DFT results

compound & symmetry & case & functional & remark & theoretical lowest direct band-gap energy E$_{dir}$ [eV] & experiment \\
\hline
SnCSi$_{14}$ & P$\bar{4}$2m, No. 111 & - & optB86b-vdW & doubtful: the gap is so narrow that the bands may be crossed or inverted & 0.134 & - \\
AlGaInN$_{3}$ & P3m1, No. 156 & +1.5% isotropic strain within the (11$\bar{2}$0) plane & PBE & - & 1.411 & - \\
ZrPbO$_{3}$ & P4mm, No. 99 & - & PBE & - & 2.667 & - \\
SnSiO4 & Cmmm & -1.2% biaxial strain in the (010) plane & GW (G₀W₀@PBE) & - & 4.583 & - \\
ZnCdMgSe$_{3}$ & P3m1, No. 156 & - & PBE & - & 0.957 & - \\
Zn$_{2}$Mg$_{2}$SeTe$_{3}$ & Pm, No. 6 & +3% isotropic strain within the (001) plane & B3LYP & - & 1.911 & - \\
SnSi$_{3}$Ge$_{4}$ & P$\bar{4}$3m, No. 215 & -1.5% isotropic strain within the (111) plane & PBE & - & 0.181 & - \\
ZrHfO$_{4}$ & Cmmm, No. 65 & - & r2SCAN & - & 4.223 & - \\
rock-salt LiH & - & (001) in-plane biaxial strain of +2%, no out-of-plane cell relaxation & AM05 & - & 2.774 & - \\
InLiCs$_{2}$Cl$_{6}$ & R$\bar{3}$m, No. 166 & -1.6% isotropic strain within the (0001) plane & HSE06@PBE & - & 4.754 & - \\
N-phase NbNaO$_{3}$ & - & - & PBEsol & - & 2.725 & NbNaO3 (Pbcm): smallest direct gap 4.45 eV (295 K, spectroscopic ellipsometry) \\
Ge$_{3}$Si$_{3}$N$_{8}$ & R3, No. 146 & -0.8% isotropic strain within the (0001) plane & LDA & - & 3.401 & - \\